Within r2SCAN, Mg2YPd2 in I4/mmm is found to have an a-axis length of 4.038 Å, a unit cell dimension c of 12.34 Å, a density of 5.785 g/cm³ and an average nearest-neighbor distance of 2.758 Å.
Within PBEsol, Ge4Sn2S4TeSe in Cm (under biaxial strain of -1.5% in the (001) plane) is found to have an a-axis length of 20.77 Å, a b of 3.884 Å, a unit cell dimension c of 6.874 Å, a density of 5.471 g/cm³, an average nearest-neighbor distance of 2.667 Å and a shortest Ge nearest-neighbour distance of 2.583 Å.
Measurements on LuTaO4 (P2/c) find a = 5.237, b = 5.424, c = 5.058 Å (M'-type fergusonite, P2/a, ceramic, P2/a setting, powder XRD, on the paper's own axes). Measurements on LuTaO4 (phase not stated) find a density of 9.75 g/cm³. Within HSE06, LuTaO4 in P2/c is found to have an a-axis length of 5.017 Å, a b of 5.678 Å, a unit cell dimension c of 5.227 Å, a density of 9.389 g/cm³, an average nearest-neighbor distance of 1.967 Å and a conventional unit cell angle β of 94.04 degrees.
ordered Sn0.125Ge0.125Si0.75 in P3m1 was studied in r2SCAN, where its a-axis length equals 3.945 Å, its unit cell dimension c equals 13.10 Å, its density equals 3.384 g/cm³ and its average nearest-neighbor distance equals 2.396 Å.
Ba2LuBiO6 in Fm-3m was studied in r2SCAN, where its a-axis length equals 8.532 Å, its density equals 8.069 g/cm³, its average nearest-neighbor distance equals 2.286 Å and its avg. distance from Ba to its 12 NNs equals 3.017 Å.
YSeH in P6_3/mmc was studied in r2SCAN, where its a-axis length equals 3.844 Å, its unit cell dimension c equals 7.841 Å, its density equals 5.589 g/cm³ and its average nearest-neighbor distance equals 2.467 Å.
Experiment gives LaNi2P2 (I4/mmm) at ambient pressure a = 4.007, c = 9.632 Å (diffraction). LaNi2P2 in I4/mmm (at 2.5 GPa) was studied in r2SCAN, where its a-axis length equals 3.976 Å, its unit cell dimension c equals 9.562 Å, its density equals 6.992 g/cm³, its average nearest-neighbor distance equals 2.444 Å, its shortest Ni nearest-neighbour distance equals 2.284 Å and its largest Ni–ligand distance in the first coordination shell equals 2.284 Å.
Within r2SCAN, MgZn2S2Te in P3m1 is found to have an a-axis length of 4.056 Å, a unit cell dimension c of 9.889 Å, a density of 4.087 g/cm³ and an average nearest-neighbor distance of 2.425 Å.
Within HSE06, ordered Cd0.25Zn0.75Se in R3m is found to have an a-axis length of 4.101 Å, a unit cell dimension c of 40.46 Å, a density of 5.280 g/cm³ and an average nearest-neighbor distance of 2.486 Å.
In experiments on ZnSe (F-43m), a = 5.669 Å (zincblende, 298 K) and the density is 5.27 g/cm³ (300 K). zinc-blende ZnSe in F-43m was studied in r2SCAN, where its a-axis length equals 5.665 Å, its density equals 5.275 g/cm³, its average nearest-neighbor distance equals 2.453 Å, its shortest Se nearest-neighbour distance equals 2.453 Å and its largest Se–ligand distance in the first coordination shell equals 2.453 Å.
ScBrI2 in Cm was studied in r²SCAN+D3(BJ), where its a-axis length equals 13.96 Å, its b equals 4.406 Å, its unit cell dimension c equals 6.159 Å, its density equals 3.674 g/cm³, its average nearest-neighbor distance equals 2.576 Å and its average distance from Br to the nearest atom equals 2.419 Å.
Within r2SCAN, ordered ZnS0.5Se0.5 in P6_3mc is found to have an a-axis length of 3.904 Å, a unit cell dimension c of 12.80 Å, a density of 4.752 g/cm³ and an average nearest-neighbor distance of 2.362 Å.
Pb2CdSnTe4 in P2/m was studied in r2SCAN, where its a-axis length equals 7.777 Å, its b equals 4.509 Å, its unit cell dimension c equals 7.842 Å, its density equals 7.403 g/cm³, its average nearest-neighbor distance equals 3.143 Å and its conventional unit cell angle β equals 109.5 degrees.
Within r²SCAN+D3(BJ), Sr2TeCl2 in P-3m1 is found to have an a-axis length of 4.779 Å, a unit cell dimension c of 7.996 Å, a density of 3.924 g/cm³, an average nearest-neighbor distance of 3.039 Å and an avg. distance from Cl to its 3 NNs of 2.959 Å.
Within r2SCAN, ZrIn6 in Fm-3m is found to have an a-axis length of 8.906 Å, a density of 7.336 g/cm³ and an average nearest-neighbor distance of 3.149 Å.
Measurements on Cs0.4Li0.6I (C2/m) find a = 16.668, b = 4.721, c = 10.987 Å (on the paper's own axes). ordered Cs0.4Li0.6I in C2/m (8 GPa) was studied in PBEsol, where its a-axis length equals 15.38 Å, its b equals 4.133 Å, its unit cell dimension c equals 9.538 Å, its density equals 5.537 g/cm³, its average nearest-neighbor distance equals 2.735 Å and its shortest Li nearest-neighbour distance equals 2.523 Å.